According to r²SCAN, orthorhombic ThSeF2 (Pmmn) has a volume of 17.4 Å³ per atom.
According to r²SCAN, tetragonal Y3PdCu2 (P4/mmm) has a volume of 21.0 Å³ per atom.
At the r²SCAN level, trigonal SrAs2O6 (P-31m) shows a volume of 12.5 Å³ per atom.
At the r²SCAN level, hexagonal SrZnOTe (P63mc) ((10-10) plane strained biaxially by -0.75%) shows a volume of 23.2 Å³ per atom.
At the PET-MAD-S 1.6 (machine-learned potential) level, half-Heusler TiPtGe (F-43m) ((110) plane strained biaxially by +1.5%) shows a volume of 17.8 Å³ per atom.
According to PBEsol, monoclinic Sr5BaO6 (C2/m) has a volume of 17.4 Å³ per atom.
Experiment gives Bi2Se3 (R-3m) a volume of 28.38 Å³/atom (diffraction). According to r²SCAN, Bi2Se3 (P-421c) has a volume of 33.9 Å³ per atom.
At the HSE06 level, Y2HfN3 (P-3m1) shows a volume of 13.3 Å³ per atom.
According to PET-OMAD-S (machine-learned potential), WMoPt2 (I4/mmm) has a volume of 14.9 Å³ per atom.
At the GFN1-xTB (tight binding) level, BeTe (F-43m) (+1% uniaxial strain along [001]) shows a volume of 21.5 Å³ per atom.
At the LDA level, trigonal Lu2Tl2SSe3 (P3m1) shows a volume of 25.0 Å³ per atom.
According to PET-OMAD-S (machine-learned potential), delta-Pd2Al3 (P-3m1) has a volume of 15.8 Å³ per atom.
At the r²SCAN level, monoclinic Mn5Al2 (C2/m) (pressure: 6 GPa) shows a volume of 10.9 Å³ per atom.
At the LDA level, orthorhombic TaNb2W2Mo (Cmmm) shows a volume of 16.0 Å³ per atom.
At the rVV10 level, BClBrI (P21/m) (at 2 GPa) shows a volume of 27.2 Å³ per atom.
At the r²SCAN level, tetragonal MgB2GeN4 (I-42m) (uniaxial strain ∥ [100]: +2.4%) shows a volume of 8.5 Å³ per atom.
According to PET-MAD-S 1.6 (machine-learned potential), trigonal ScIn2N3 (P3m1) ((0001) plane strained biaxially by +2%) has a volume of 15.7 Å³ per atom.
According to PBEsol, hexagonal AgAlB4 (P6/mmm) has a volume of 9.3 Å³ per atom.
According to GFN1-xTB (tight binding), orthorhombic InAl5P6 (C222) has a volume of 22.3 Å³ per atom.
At the PBEsol level, Sc2SbO2 (I4/mmm) shows a volume of 16.1 Å³ per atom.
At the r²SCAN level, Bi2OTe2 (Cmc21) shows a volume of 29.8 Å³ per atom.
At the LDA level, tetragonal Fe6ZnGe (P4/mmm) shows a volume of 11.1 Å³ per atom.
At the HSE06 level, tetragonal Ba4ZnO5 (I4) shows a volume of 19.2 Å³ per atom.
At the MS-PBEl level, zinc-blende BeS shows a volume of 14.6 Å³ per atom.
At the r²SCAN level, Rb2InSbI6 (R3) (at 1 GPa) shows a volume of 44.0 Å³ per atom.
At the r²SCAN+rVV10 level, hexagonal Sr2NiCuP2 (P-6m2) shows a volume of 20.0 Å³ per atom.
Experiment gives unstrained ZnO (P63mc) a volume of 11.90 Å³/atom (293 K, diffraction). At the PBEsol+D3 level, cubic ZnO (F-43m) (uniaxial strain ∥ [001]: +4.5%) shows a volume of 11.7 Å³ per atom.
At the rev-vdW-DF2 level, tetragonal FePt2Rh (I-4m2) (pressure: 4 GPa) shows a volume of 14.0 Å³ per atom.
At the HSE06+D3 level, MgAt2 (P42/nmc) shows a volume of 44.7 Å³ per atom.
According to HSE06, KBaYWO6 (F-43m) has a volume of 14.4 Å³ per atom.
At the r²SCAN+D3(BJ) level, AlGa3GeSb2Te (Cm) shows a volume of 27.4 Å³ per atom.
At the LDA level, zinc-blende AlP (F-43m) (+2.4% uniaxial strain along [111]) shows a volume of 20.3 Å³ per atom.